## CuGaHg<sub>2</sub>Se<sub>4</sub> (Ama2)
PET-OMat-S (machine-learned potential) results
G<sub>Hill</sub>: 19.44 GPa
E<sub>Hill</sub>: 51.50 GPa
largest normal-mode wavenumber at the simulation cell's Brillouin-zone center: 228.9 1/cm
energy relative to the ordered I-4 structure: 10.83 meV atom⁻¹
Poisson's ratio (Hill): 0.324
longitudinal acoustic velocity (polycrystalline average): 3.338 km/s

## La3Mg4Y (P4/mmm)
DFT-PBEsol results
remark: without LO-TO splitting
highest phonon wavenumber at q = 0 (without LO–TO splitting): 215 1/cm

## Fe<sub>4</sub>MnPt<sub>3</sub> (Pm), ε<sub>biax</sub> = +1% in the (001) plane
DFT-PBEsol results
lattice parameter a: 2.680 Å
b: 8.556 Å
lattice parameter c: 4.463 Å
crystal density: 14.01 g/cm^3
mean distance to the closest neighbouring atom: 2.512 Å
minimum distance from Mn to its nearest neighbors: 2.472 Å

## Ga2SbPAs2 (P3m1)
MACE-MPA-0 (machine-learned potential) results
mean atomic volume: 26 Å³/atom

## O<sub>6</sub>PbPdSe<sub>2</sub> (C2/c), fixed BaPdSe<sub>2</sub>O<sub>6</sub> cell
DD-RSH-CAM results
theoretical E<sub>g</sub>: 4.7 eV

## CoGeZr<sub>2</sub> (P2<sub>1</sub>/m)
DFT-PBEsol results
average DOS within approximately ±0.2 eV of the Fermi level: 0.941 states/eV per atom

## CrNb<sub>7</sub> (I4/mmm)
GFN1-xTB (tight binding) results
mean atomic volume: 18 Å³/atom

## AgCu (P21/m), +1.5% uniaxial strain along [001]
EAM (force field) results
elastic strain energy: 0.778 meV atom⁻¹
uniaxial tensile stress (negative in compression): 1.121 GPa

## ordered Hg<sub>0.375</sub>Mg<sub>0.625</sub>S<sub>0.875</sub>Se<sub>0.125</sub> (P3m1)
DFT-PBEsol results
mean atomic volume: 24 Å³/atom

## Cs3RbIr2Cl2Br10 (Pmm2), at 2 GPa
DFT-PBEsol results
mean atomic volume: 28 Å³/atom

## Cd<sub>2</sub>HgS<sub>2</sub>Se (I4mm)
MACE-MPA-0 (machine-learned potential) results
elastic constant C<sub>44</sub>: 24.33 GPa
Poisson's ratio (Hill): 0.329
longitudinal acoustic velocity (polycrystalline average): 3.706 km/s
isotropic aggregate V<sub>S</sub>: 1.871 km/s
Θ<sub>D</sub> (elastic): 222.1 K

## LuB2C2 (P4/mbm), +3% shear strain between [110] and [001]
WC results
average DOS within approximately ±0.2 eV of the Fermi level: 0.160 states/eV per atom

## B1 PbS, ε<sub>biax</sub> = -0.5% in the (110) plane
DFT-r2SCAN results
elastic strain energy: 0.480 meV atom⁻¹
average in-plane normal stress (+ tensile, − compressive): -0.549 GPa

## AgCo<sub>2</sub>Cu<sub>4</sub>Pt (Pmm2)
DFT-PBEsol results
mean atomic volume: 12 Å³/atom

## La2Rh4GaAl3 (P-4m2)
DFT-HSE06 results
theoretical E<sub>g</sub>: 0.0 eV

## Al<sub>4</sub>Co<sub>5</sub>Ta (P4/mmm), at a pressure of 12 GPa
DFT-r2SCAN results
mean atomic volume: 11 Å³/atom

## Cd5Hg2STe6 (Cm), -2.4% biaxial strain in the (001) plane
DFT-r2SCAN results
theoretical lowest direct bandgap: 0.536 eV

## HfS<sub>5</sub>Te<sub>3</sub>V<sub>3</sub> (P3m1)
rev-vdW-DF2 results
heat of formation: -0.8 eV per atom

## Bi<sub>2</sub>O<sub>6</sub>Zn (C2/m)
DFT-r2SCAN results
heat of formation: -0.9 eV per atom

## K<sub>2</sub>NaP (P6<sub>3</sub>/mmc)
DFT-PBEsol results
reciprocal of the direction-averaged inverse hole effective mass: 0.959 mₑ
G<sub>Hill</sub>: 12.00 GPa
E<sub>Hill</sub>: 29.77 GPa
elastic constant C<sub>11</sub>: 38.94 GPa
elastic constant C<sub>12</sub>: 12.89 GPa

## kotulskite (PdTe) (P63/mmc), +1.5% shear strain between [1-100] and [0001]
optB88-vdW results
average DOS within approximately ±0.2 eV of the Fermi level: 0.524 states/eV per atom
average electron speed at the Fermi level: 5.585 10⁵ m/s
elastic strain energy: 0.307 meV atom⁻¹
shearing stress: 0.308 GPa

## CrHfNi<sub>6</sub> (Pmm2), fixed TaCrNi<sub>6</sub> cell
DFT-HSE06 results
net magnetic moment μ: 0.1 Bohr magnetons per atom

## CuGaHf (P-62m)
DFT-HSE06 results
average DOS within approximately ±0.2 eV of the Fermi level: 0.199 states/eV per atom
G<sub>Hill</sub>: 83.73 GPa
E<sub>Hill</sub>: 208.5 GPa
elastic constant C<sub>11</sub>: 242.9 GPa
elastic constant C<sub>12</sub>: 75.87 GPa
elastic constant C<sub>13</sub>: 96.69 GPa

## Au<sub>2</sub>In<sub>3</sub>Ni (P3m1)
SevenNet-l3i5 (machine-learned potential) results
remark: without LO-TO splitting
highest phonon wavenumber at q = 0 (without LO–TO splitting): 196 1/cm

## B2 AgSc, ε<sub>biax</sub> = -0.5% in the (001) plane
PET-OMat-S (machine-learned potential) results
mean atomic volume: 20 Å³/atom
expt.: unstrained AgSc (Pm-3m): volume = 19.86 Å³/atom (diffraction)

## CaO<sub>8</sub>Sb<sub>2</sub>Sn (C2/m), fixed SrSnSb<sub>2</sub>O<sub>8</sub> cell
DFT-r2SCAN results
mean distance to the closest neighbouring atom: 1.941 Å
average Ca-site bond length (6 nearest neighbors): 2.500 Å

## AlBN<sub>4</sub>Y<sub>2</sub> (P-6m2), fixed In<sub>2</sub>AlBN<sub>4</sub> cell
DFT-HSE06 results
theoretical E<sub>g</sub>: 0.0 eV

## Al2Ge3 (Fmmm)
optB86b-vdW results
heat of formation: 0.2 eV per atom

## Ba<sub>2</sub>BrH<sub>3</sub> (P-3m1)
DFT-PBEsol results
heat of formation: -1.1 eV per atom

## Hf<sub>2</sub>La<sub>2</sub>O<sub>7</sub> (P2<sub>1</sub>), fixed La<sub>2</sub>Ti<sub>2</sub>O<sub>7</sub> cell
DFT-PBEsol results
static dielectric constant: 23
expt.: Hf2La2O7 (amorphous): static permittivity = 18 (approximate, MBD film on Si)

## Nb<sub>5</sub>Rh (C2/m)
DFT-r2SCAN results
average DOS within approximately ±0.2 eV of the Fermi level: 0.604 states/eV per atom

## TaTi2Se4Te2 (P3m1), +2% biaxial strain in the (0001) plane
r2SCAN+D3(BJ) results
out-of-plane strain normal to (0001): -1.390 %